DFT results

GGA-PBEsol gives SrTiO3 (Pm-3m) (on the lattice of SrSnO3) (remark: doubtful) a hole eff. mass (directional harmonic avg.) of 1.242 m₀.

GGA-PBEsol predicts that VTi₇ (P-6m2) ((0001) biaxial strain, ε = +1%) has a calculated electronic band gap of 0.00 eV.

BLYP gives ScK₃Cl₆ (Fm-3m) a volume per atom of 32.7 Å³/atom.

GGA-PBEsol predicts that NiCoFe₂ (Pmmm) has a longest Co–X distance (X = first-shell neighbor) of 2.504 Å.

r²SCAN predicts that Sn₂NiAu (P3m1) has a volumetric mass density of 10.40 g/cm3, an average nearest-neighbor distance of 2.618 Å, an a-axis length of 4.121 Å, a c-axis lattice parameter of 16.05 Å and an average Ni-site bond length (8 nearest neighbors) of 2.623 Å.

GGA-PBE predicts that HgMgSeTe (Pmm2) has a bulk modulus B of 38 GPa.

DFT-LDA predicts that bcc Fe has a net magnetic moment μ of 2.05 μB/atom. As measured, it has a saturation moment per atom of 2.2 μB (bcc).

MACE-MPA-0 (machine-learned potential) gives BiSnPdAu (P3m1) a C44 of 23.22 GPa, a Poisson's ratio (Voigt–Reuss–Hill average) of 0.388, a longitudinal wave velocity of the polycrystalline aggregate of 2.998 km s⁻¹, an aggregate shear-wave velocity VS of 1.281 km s⁻¹ and a ΘD (elastic) of 150.5 K.